3R-MoSe2 in R3m (+1% uniaxial strain along [0001]) was studied in PET-OMat-S+D3(BJ) (machine-learned potential), where its cell volume per atom equals 19.9 Å3/atom.
Within PET-OMat-S (machine-learned potential), Fe7Sn in I4/mmm is found to have a cell volume per atom of 12.6 Å3/atom.
Experiment gives C14H10N4O4 (P-1) at ambient pressure a volume of 10.53 Å³/atom (298 K, diffraction). Within HSE06+D3, C14H10N4O4 in P-1 (at 0.5 GPa) is found to have a cell volume per atom of 10.1 Å3/atom.
Within r2SCAN, ScZrFeGe₂ in C2/m is found to have a cell volume per atom of 16.8 Å3/atom.
MnGeF₄ in R3̄m was studied in rVV10, where its cell volume per atom equals 12.9 Å3/atom.
Within BEEF-vdW, Ta3C4 in Immm (remark: doubtful: the cell's symmetry or starting geometry may have kept it from a lower structure) is found to have a cell volume per atom of 10.5 Å3/atom.
Sn₃CGe₂ in P4̄m2 (under uniaxial strain of +1.5% in the [001] direction) was studied in PBEsol, where its cell volume per atom equals 23.9 Å3/atom.
Within r2SCAN, Ca2Cd4Zn3Ga in P-4m2 is found to have a cell volume per atom of 22.1 Å3/atom.